B3 beryllium selenide by r²SCAN+D3 -> volume 17 Å³ per atom
rock-salt neodymium mononitride by PBE+D3 -> lattice constant a 5.129 Å [experiment: a = 5.141 Å]
mullite-type Fe₄Bi₂O₉ by AM05 -> lattice constant a 7.967 Å, lattice constant b 8.451 Å, lattice constant c 5.947 Å [experiment: a = 7.94, b = 8.44, c = 6.01 Å (diffraction, on the paper's own axes)]
PtTe (R3̄m) by GGA-PBEsol -> energy of formation -0.3 eV per atom
cristobalite-type BPO4 (I-4) by revPBE+D3 -> electronic permittivity 2.66 [experiment: electronic permittivity 2.7 (tetragonal I-4, single crystal, in the basal plane, 300 K, FTIR reflectivity)]
ferroelectric LN (R3c) by B3LYP -> electronic permittivity 4.53 [experiment: electronic permittivity 4.5 (single crystal, at 1060 nm, square of refractive index at 1.06 um)]
diamond cubic silicon (Fd3̄m) by r²SCAN+D3 -> longitudinal speed of sound 9.01 km/s, transverse speed of sound 5.43 km/s, Debye temperature 657 K [experiment: longitudinal speed of sound 9.2 km/s, transverse speed of sound 5.84 km/s, Debye temperature 636 K (calorimetric, near 0 K, from T^3 law)]
vacancy-ordered double perovskite cesium tin(IV) bromide (Fm3̄m), at the r2SCAN+rVV10 geometry by PBE0 -> computed least direct gap 3.07 eV
chalcopyrite-type zinc tin antimonide by HSE06+D3 -> energy of formation 0.0 eV per atom
marcasite-type iron diselenide (Pnnm) by optB88-vdW -> lattice constant a 4.835 Å, lattice constant b 5.807 Å, lattice constant c 3.604 Å [experiment: a = 4.8 Å (oP6, on the paper's own axes)]
Li₂SO₄·H₂O (P2₁) by MS2 -> lattice constant a 5.460 Å, lattice constant b 4.834 Å, lattice constant c 8.143 Å, cell angle β 107.08 degrees [experiment: a = 5.448, b = 4.834, c = 8.141 Å (single crystal, 90 K, single-crystal X-ray diffraction, on the paper's own axes)]
Heusler MnRh₂Ge by MS2 -> volume 14 Å³ per atom
yttrium nickel borocarbide (YNi₂B₂C) (I4/mmm) by BEEF-vdW -> elastic constant C33 256 GPa, elastic constant C44 59.3 GPa, elastic constant C66 124 GPa [experiment: C33 261 GPa (300 K, ultrasound), C44 64.4 GPa (single crystal, 300 K, resonant ultrasound spectroscopy), C66 142 GPa (single crystal, 300 K, resonant ultrasound spectroscopy)]
tetragonal diiron boride by rVV10 -> energy of formation -0.3 eV per atom [experiment: formation enthalpy -71.2 kJ/mol (tetragonal)]
tetragonal barium acetylide by revTPSS -> volume 23 Å³ per atom
Bi₂SrO₆ (P3̄1m) by r²SCAN -> energy of formation -1.5 eV per atom
antifluorite lithia by rVV10 -> volume 8 Å³ per atom [experiment: volume 8.26 Å³/atom (diffraction)]
Magnéli phase V₅O₉ (P1̄) by r²SCAN+rVV10 -> energy of formation -2.7 eV per atom [experiment: formation enthalpy -3380.4 kJ/mol (298 K)]
spinel silver tungsten oxide, based on the r2SCAN crystal structure by PBE0 -> computed band gap 4.0 eV [experiment: band gap 3.21 eV (powder, diffuse reflectance)]
blue gold (In₂Au) by SCAN -> energy of formation -0.4 eV per atom [experiment: formation enthalpy -18 kcal/mol (298.15 K)]
CsIO3 (R3m) by rVV10 -> volume 20 Å³ per atom [experiment: volume 20.37 Å³/atom (296 K, diffraction)]
rock-salt silver monofluoride by revPBE (remark: the same as its TO mode, since it is a metal in this method) -> LO phonon at Γ 133 cm⁻¹ [experiment: zone-centre LO phonon 9.6 THz (NaCl structure)]
hexagonal Laves phase Fe₂Sc (P6₃/mmc) by r²SCAN -> net moment 1.1 μB per atom [experiment: net moment 0.773 μB/atom (at 4 K, from magnetisation isotherms, on a powder)]
NiLaO₂ (P4/mmm) by rVV10 -> energy of formation -2.4 eV per atom